Calculated properties

Ta$_2$NbN$_3$ (space group No. 190) by GGA-PBEsol → volume per atom 11.2 Å3/atom
Ni$_3$PtAl$_8$ (space group No. 221) by HSE06 hybrid DFT → volume per atom 15.5 Å3/atom
InAu2Al (space group P4/mmm) by PET-OMat-S (machine-learned potential) → volume per atom 19.2 Å3/atom
PbZn$_3$Se$_3$Te (space group No. 156) by HISS → volume per atom 27.1 Å3/atom
TiAu$_4$ (space group No. 87), +2.4% biaxial strain in the (110) plane by mBEEF → volume per atom 16.8 Å3/atom
CuHg2GaSe3S (space group Cm) by PET-OMat-S (machine-learned potential) → volume per atom 25.5 Å3/atom
MgCu$_2$SiSeTe$_3$ (space group No. 8), +2.25% biaxial strain in the (001) plane by HSE06 hybrid DFT → volume per atom 26.9 Å3/atom
GaAl$_3$As$_3$Sb (space group No. 156), +2.4% biaxial strain in the (0001) plane by GGA-PBEsol → volume per atom 25.2 Å3/atom
CsCdP (space group No. 194) by r2SCAN meta-GGA → volume per atom 32.8 Å3/atom
delafossite CuGaO2 (space group R-3m), +0.5% biaxial strain in the (10-10) plane by DFT-LDA → volume per atom 10.7 Å3/atom; vs measured: unstrained CuGaO2 (R-3m): volume = 11.32 Å³/atom (diffraction)
T2-MgAl$_2$C$_2$ by DFT-LDA → volume per atom 11.1 Å3/atom; vs measured: volume = 11.49 Å³/atom (298 K, diffraction)
D0a NbNi$_3$, -1.6% biaxial strain in the (010) plane by r2SCAN+SOC → volume per atom 11.8 Å3/atom; vs measured: unstrained NbNi3 (Pmmn): volume = 12.32 Å³/atom (diffraction)